Calculated properties

Ga4AlP4Sb [Imm2] by rSCAN → calculated smallest direct gap 1.066 eV
MgSb$_{4}$O$_{8}$ [P$\bar{1}$, no. 2], on the lattice of MgBi4O8 by r²SCAN (remark: without LO-TO splitting) → highest zone-center phonon 618 cm⁻¹
barium molybdate [P2$_{1}$/m, no. 11] by PBE0 → volume 17.7 Å³ per atom; vs experiment: BaMoO4 (I41/a): volume 16.67 Å³/atom (298 K, diffraction)
Li$_{4}$CuNBrCl [Imm2, no. 44], +0.5% biaxial strain in the (010) plane by DSH → calculated smallest direct gap 3.917 eV
RbLiTiF6 [P312] by PBEsol → calculated band gap 5.12 eV
fluorite-type platinum dialuminide [Fm$\bar{3}$m, no. 225], +1.2% uniaxial strain along [111] by r²SCAN → volume 17.2 Å³ per atom; vs experiment: unstrained PtAl2 (Fm-3m): volume 17.20 Å³/atom (diffraction)
WC-type ruthenium monoboride, +2% biaxial strain in the (10-10) plane by SG4 → volume 10.2 Å³ per atom
Y$_{2}$Sc$_{2}$AlN$_{5}$ [R$\bar{3}$m, no. 166] by LDA (remark: doubtful: it includes the strain energy of another functional's geometry) → formation energy -2.03 eV per atom